Simulation summary

Formula	Space group	System	experimental value	Method	Remark	Result
Hf2Ti2CN3	Pmm2, orthorhombic	-	-	rSCAN	-	average DOS within approximately ±0.2 eV of the Fermi level 0.364 states/eV per atom
LaB6	Pm-3m, cubic	-	Poisson's ratio 0.2, Debye temperature 438 K (calorimetric)	optB88-vdW	-	Poisson's ratio ν_H in the Hill approximation 0.204; longitudinal wave velocity of the polycrystalline aggregate 8.555 km/s; transverse elastic wave velocity in the polycrystal 5.216 km/s; elastic Debye temperature θ_D 788.7 K
GaSb	-	nanosheet	-	DFT-PBEsol	without LO-TO splitting	highest-frequency Γ mode without LO–TO splitting 191 cm-1
zinc blende GaN	-	+1.5% equibiaxial strain in (001)	unstrained GaN (zincblende, F-43m): band gap 3.3 eV (0 K)	HSE06@PBE	-	computed band gap 2.56 eV
Cs2AgGaBr6	Fm-3m, cubic	lattice fixed to that of Cs2AgInBr6	-	DFT-PBE	-	⟨d_NN⟩ 2.936 Å; average distance from the Ga site to its 6 nearest neighbors 2.636 Å
HgZn3S4	P3m1	-1.5% biaxial strain in the (0001) plane	-	DFT-PBE	-	m_e* 0.13 m_e
δ-TaN	Fm-3m, cubic	-	-	DFT (r2SCAN)	-	average DOS within approximately ±0.4 eV of the Fermi level 0.394 states/eV per atom
InGaTe2	I4/mcm	-	-	DFT-PBE	without LO-TO splitting	highest-frequency Γ mode without LO–TO splitting 226 cm-1
TiTa2MoCo8	P3m1, trigonal	-	-	MACE-MPA-0 (machine-learned potential)	without LO-TO splitting	highest-frequency Γ mode without LO–TO splitting 324 cm-1
LaLuO3	Pnma	at 4 GPa	-	DFT-PBEsol	-	crystallographic density D_x 8.552 g/cm^3; ⟨d_NN⟩ 2.212 Å; d_min(Lu–any atom) 2.175 Å
AlBN2	Pmm2, orthorhombic	-	-	HSE06@PBE	-	computed band gap 3.86 eV
La2MnAlO6	P4/mmm	at 12 GPa	-	vdW-DF-cx	-	average DOS within approximately ±0.2 eV of the Fermi level 0.228 states/eV per atom
cubic perovskite PbTiO3	-	relaxed from Pmmm	PbTiO3 (distorted CaTiO3 type, P4mm): formation enthalpy -286.5 kcal/mol (298 K)	vdW-DF-C09	-	formation energy from the elements -2.60 eV/atom
Ge2Si	P3m1, trigonal	-	-	PBE0	-	computed lowest direct band-gap energy E_dir 1.517 eV
MoReS2Se2	-	nanosheet	-	DFT-PBEsol	-	average DOS within approximately ±0.2 eV of the Fermi level 0.475 states/eV per atom
KCdSb	P4/nmm, tetragonal	-1% equibiaxial strain in (001)	-	DFT (r2SCAN)	-	V/N 31.8 Å³ per atom
NaBiSe2	R-3m, rhombohedral	-	-	MACE-MPA-0 (machine-learned potential)	-	V/N 27.7 Å³ per atom
TiSiO4	F-43m, cubic	-	Ti0.5Si0.5O2 (alloy): static permittivity 23 (sol-gel film calcined at 600 C, 0.5 kHz to 13 MHz, approximate)	DFT-PBEsol	-	ε_s 4.9
CsAgO	I4/mmm	-	-	HSE06@PBE	-	computed band gap 2.94 eV
C15 HfW2	-	[111] axis strained uniaxially by +1%	unstrained HfW2 (Fd-3m): volume 18.28 Å³/atom (diffraction)	PET-OMat-S (machine-learned potential)	-	V/N 18.5 Å³ per atom
Co3NiCu4	C2, monoclinic	-1% equibiaxial strain in (100)	-	DFT-PBEsol	-	longest Ni bond length in the first coordination shell 2.506 Å; strain along the (100) plane normal 0.658 %
InGa3O6	R3	-	-	DFT (r2SCAN)	-	V/N 10.3 Å³ per atom
As2Se3	-	sheet	-	WC	-	valence band maximum below the vacuum level 5.13 eV
Rb2BaZnF6	P4/mmm	-	-	PET-MAD-S 1.6+D3(BJ) (machine-learned potential)	-	Hill-averaged shear modulus G_H 15.56 GPa; Young's modulus E in the Hill approximation 41.62 GPa; second-order elastic constant C11 95.61 GPa; second-order elastic constant C12 17.57 GPa; second-order elastic constant C13 15.59 GPa; second-order elastic constant C33 94.66 GPa